First-principles data

crystal & space group & system & theory & remark & result & experimental value \\
\hline
tetragonal Ti5In4 & I4/mmm, No. 139 & - & r²SCAN & - & E_form -0.18 eV atom⁻¹ & - \\
monoclinic Ag4Au5Zn & P2/m, No. 10 & - & optB88-vdW & - & density of states within about 0.2 eV of the Fermi energy 0.267 states/eV per atom & - \\
orthorhombic VIr2NbO8 & Cmm2, No. 35 & - & optB88-vdW & doubtful: it includes the strain energy of another functional's geometry & E_form -1.98 eV atom⁻¹ & - \\
orthorhombic AuSi4 & Ccce, No. 68 & - & LDA & doubtful: the k-mesh, or the interpolation on it, may be too coarse & density of states within about 0.2 eV of the Fermi energy 0.388 states/eV per atom & - \\
La2CuO4 & Cmce & - & WC & - & density of states within about 0.4 eV of the Fermi energy 0.163 states/eV per atom & - \\
triple perovskite barium nickel niobate & - & - & BEEF-vdW & - & total magnetic moment per atom 0.13 μ_B/atom & saturation moment per atom = 0.1467 μB (polycrystal, in a saturating field, 1.4 K, high-field DC magnetization) \\
monoclinic Fe7Ni3 & C2/m, No. 12 & - & EAM (force field) & - & cell volume per atom 10.6 Å³/atom & - \\
tetragonal Ba3Pb5O8 & I4mm, No. 107 & - & LDA & doubtful: it relaxed to a cell whose proportions differ from the given one's by over 8% & E_form -1.92 eV atom⁻¹ & - \\
delafossite silver indium oxide & R-3m, No. 166 & - & r²SCAN & - & CBM effective mass 0.31 m_0 & - \\
tetragonal caesium superoxide & I4/mmm, No. 139 & +2.4% equibiaxial strain in (001) & PET-OMat-S (machine-learned potential) & - & total energy per atom referenced to zero strain 3.927 meV per atom; average in-plane normal stress (+ tensile, − compressive) 0.921 GPa & - \\
monoclinic CaPdAgSn2 & C2, No. 5 & - & r²SCAN & - & density of states within about 0.4 eV of the Fermi energy 0.389 states/eV per atom; relative energy vs. I-4m2 ordering -23.40 meV per atom & - \\
CrCu3 & Pm-3m & on the lattice of CrIr3 & BEEF-vdW & - & C12 67.43 GPa; C44 51.51 GPa; largest local magnetic moment (spin contribution) 3.664 μ_B; ν (Hill average) 0.310; longitudinal wave velocity of the polycrystalline aggregate 4.209 km/s; polycrystalline transverse sound velocity 2.208 km/s & - \\